Simulation summary

With an estimate of Ce³⁺'s light (r²SCAN+U ΔSCF and a learned potential's force constants, scaled to measurement), we obtain for Ca3PbSe4 (R-3m) an est. Ce(III) 5d-to-4f transition energy in emission of 2.55 eV. Calculations on CePdSb (P6_3/mmc) with r2SCAN (remark: the magnetic order is undecided) yield a magnetic moment per atom of 0.0 μB per atom. Experimentally, CePdSb (phase not stated) has a saturation moment per atom of 0.4 μB.